Computed values

Formula & Symmetry & Functional & Remark & Result & lab value \\
\hline
cesium gadolinium zinc telluride CsGdZnTe3 & #63 & PBE+D3 & - & lattice parameter a 4.378 Å; cell parameter along the b axis 16.686 Å; c lattice constant 11.618 Å & a = 4.416, b = 16.715, c = 11.699 Å (153 K, X-ray diffraction, on the paper's own axes) \\
potassium cadmium cyanide (K2Cd(CN)4) & #227 & LAK & - & lattice parameter a 12.800 Å & a = 12.87 Å (H1_1 (spinel type), diffraction) \\
L21 Ni2VGa & - & r2SCAN+rVV10 & - & lattice parameter a 5.724 Å & a = 5.806 Å (diffraction) \\
BaTi4O9 & Pmmn & GGA-PBE & - & lattice parameter a 3.806 Å; cell parameter along the b axis 14.686 Å; c lattice constant 6.392 Å & a = 3.797, b = 14.532, c = 6.294 Å (X-ray powder diffraction, on the paper's own axes) \\
C14 HfMn2 & #194 & revPBE+D3 & - & lattice parameter a 4.853 Å; c lattice constant 8.067 Å & a = 5.007, c = 8.237 Å (MgZn2 type (C14)) \\
AgAlTe2 & I-42d & r2SCANh & - & lattice parameter a 6.381 Å; c lattice constant 12.038 Å & a = 6.309, c = 11.85 Å (chalcopyrite, 298 K) \\
cubic zinc monoselenide & - & r2SCAN+D4 & - & lattice parameter a 5.645 Å & a = 5.667 Å (zinc blende, 300 K) \\
scandium trichloride (ScCl3) & #148 & B3LYP & it relaxed far from the starting structure & lattice parameter a 6.554 Å; c lattice constant 28.839 Å & a = 6.378, c = 17.79 Å (293 K, diffraction) \\
Li2In2SiSe6 & Cc & GGA-PBE & - & lattice parameter a 12.859 Å; cell parameter along the b axis 7.529 Å; c lattice constant 12.814 Å; angle β between lattice vectors a and c 109.80 degrees & a = 12.621, b = 7.379, c = 12.58 Å (single crystal, 296 K, single-crystal diffraction, on the paper's own axes) \\
Pb3(B3O7)(NO3) & #62 & optB88-vdW & - & lattice parameter a 10.406 Å; cell parameter along the b axis 8.067 Å; c lattice constant 11.119 Å & a = 10.348, b = 7.891, c = 11.212 Å (293 K, diffraction, on the paper's own axes) \\
CsLaP4O12 & #4 & LDA & - & lattice parameter a 7.155 Å; cell parameter along the b axis 9.208 Å; c lattice constant 8.728 Å; angle β between lattice vectors a and c 99.02 degrees & - \\
L12 NbRh3 & - & AM05 & - & lattice parameter a 3.839 Å & a = 3.865 Å (L1_2) \\
iridium disulphide (IrS2) & #62 & r²SCAN & - & lattice parameter a 19.962 Å; cell parameter along the b axis 3.582 Å; c lattice constant 5.658 Å & a = 19.791, b = 3.567, c = 5.624 Å (diffraction, on the paper's own axes) \\
Heusler Ni2MnIn & - & GGA-PBE & - & lattice parameter a 6.062 Å & a = 6.068 Å \\
hafnium germanide Hf3Ge2 & #127 & PBE0 & - & lattice parameter a 7.119 Å; c lattice constant 3.715 Å & a = 7.06, c = 3.72 Å (U3Si2 type) \\
YbFe2O4 & R-3m & RPBE & - & lattice parameter a 3.487 Å; c lattice constant 25.725 Å & a = 3.455, c = 25.054 Å (X-ray diffraction) \\